Simulation summary

Within DFT (LDA), CsRbBr2F2 [I4mm, no. 107] is found to have a hole mass (harmonic mean over directions) of 2.060 m_e. molybdenum dinitride [P6_3/mmc, no. 194] (+2.4% axial strain along [11-20] at fixed cross-section) was studied in PET-OMAD-S (machine-learned potential), where its energy relative to the unstrained cell equals 7.720 meV/atom and its uniaxial stress, positive in tension equals 10.87 GPa. Nb6Mn4CoPd [I4/mmm, no. 139] was studied in PET-OMat-S (machine-learned potential), where its elastic constant C44 equals 49.56 GPa, its Poisson's ratio (Hill average) equals 0.373, its longitudinal speed of sound in a polycrystal equals 5.443 km/s, its transverse speed of sound in a polycrystal equals 2.449 km/s and its elastic Debye temperature equals 333.6 K. Within PET-OMat-S (machine-learned potential), VInF3 [Pm-3m, no. 221] is found to have a volume of 15.6 Å³ per atom. Within DFT-HSE06, L12 NbRh3 (-1.5% isotropic strain within the (110) plane) is found to have a calculated band gap of 0.00 eV. C6H4ClNO2 [P1, no. 1] (under 1 GPa pressure) was studied in r2SCAN+D3(BJ), where its calculated band gap equals 3.31 eV. Cd3ZnS3Se [Pm] was studied in DFT (LDA), where its formation energy equals -0.69 eV per atom. CsRb3HFBr2 [Pm, no. 6] was studied in DFT-r2SCAN, where its static dielectric constant equals 6.9. Within v2-sregTM, MgScAu2 [P6_3/mmc, no. 194] is found to have a density of states within about 0.2 eV of the Fermi level of 0.649 states/eV per atom. magnesium zirconate [R-3c, no. 167] was studied in LAK (remark: doubtful: it includes the strain energy of another functional's geometry), where its formation energy equals -3.36 eV per atom. Hg2OS [Cm, no. 8] was studied in MACE-MPA-0 (machine-learned potential), where its formation energy equals -0.22 eV per atom. Within PET-MAD-S 1.6 (machine-learned potential), Y2TeS [R3m] is found to have a lowest optical phonon at the zone centre (negative if imaginary) of 121.5 cm⁻¹. Within DFT-HSE06, luzonite Cu3AsS4 (+2% [100] uniaxial strain) is found to have an energy relative to the unstrained cell of 1.325 meV/atom and a uniaxial stress, positive in tension of 1.169 GPa. Within PBEsol+D3, Na4AgCl5 [R-3m, no. 166] (remark: without LO-TO splitting) is found to have a highest zone-center phonon frequency of 256 cm⁻¹. Within PET-OMAD-S (machine-learned potential), BaPdTe [I4_1md, no. 109] is found to have a formation energy of -1.16 eV per atom. Within DFT-HSE06, HfZrMoAu [F-43m, no. 216] is found to have a calculated band gap of 0.00 eV. InGa2B2P5 [R3m, no. 160] was studied in DFT-r2SCAN, where its lattice constant a equals 3.657 Å, its lattice constant c equals 45.92 Å, its density equals 4.034 g/cm³ and its mean distance to the nearest neighbour equals 2.151 Å. BaSn2O3 [C2/c, no. 15] (+1.5% [001]/[010] shear strain) was studied in DD-PBE0, where its calculated smallest direct gap equals 2.559 eV. gadolinium oxyfluoride [P4/nmm, no. 129] was studied in r2SCAN+SOC, where its net magnetic moment equals 2.33 μB per atom. MgCdZn2O4 [R3m] was studied in DFT-PBEsol, where its elastic Debye temperature equals 343.5 K. Within AM05, RbLi2ScSb2 [P-3m1, no. 164] is found to have a hole mass (harmonic mean over directions) of 0.351 m_e. ScIn3Se4Te2 [Cm, no. 8] was studied in DFT-r2SCAN (remark: doubtful: it includes the strain energy of another functional's geometry), where its formation energy equals -0.86 eV per atom. Within r2SCAN+D3(BJ), BiSbP2S2 [P1] is found to have a lattice constant a of 4.538 Å, a lattice constant b of 6.046 Å, a lattice constant c of 6.760 Å, a density of 4.733 g/cm³, a mean distance to the nearest neighbour of 2.272 Å and a mean distance from Sb to its 2 nearest neighbours of 2.529 Å. Within DSH, rhombohedral double perovskite Ba2BiTaO6 (under 10 GPa pressure) is found to have a calculated band gap of 4.07 eV. In experiments on Ba2BiTaO6 (R-3), the band gap is 3.2 eV (film, 40 nm, optical absorption). Sn3SeS5 [P3m1, no. 156] (+1.5% isotropic strain within the (0001) plane) was studied in r2SCAN+D3(BJ), where its volume equals 24.0 Å³ per atom. P2Te5 [Fdd2] was studied in DFT-HSE06, where its calculated band gap equals 1.00 eV. rock salt aluminum antimonide was studied in DFT-PBEsol, where its calculated band gap equals 0.00 eV. Measurements on AlSb (phase not stated) find a band gap of 1.6 eV (indirect, conduction minimum near X). TaW3Ru2 [Cmmm, no. 65] was studied in PET-OMat-S (machine-learned potential), where its lowest optical phonon at the zone centre (negative if imaginary) equals -31.37 cm⁻¹. Within DFT-PBEsol, AgCaAlTe3 [P1, no. 1] is found to have a highest zone-centre vibration of the computed cell of 320.6 cm⁻¹ and a hole mass (harmonic mean over directions) of 0.440 m_e. Within DFT-HSE06, CsNaH2 [R3m, no. 160] is found to have a calculated band gap of 3.59 eV. Within PBEsol+SOC, EuOH [R-3m, no. 166] is found to have a largest spin moment on one atom of 6.027 μB and a largest orbital moment on one atom, in size of 0.869 μB. HgSnSe [Cmme, no. 67] was studied in r2SCAN+rVV10, where its volume equals 26.5 Å³ per atom.